Compound, Symmetry, Theory, Lattice parameter a [Å], Length of lattice vector b [Å], Unit-cell edge length c [Å], lab value
V4KO10, No. 63, DFT (LDA), 3.628, 11.246, 18.248, "a = 3.678, b = 11.612, c = 18.633 Å (diffraction, on the paper's own axes)"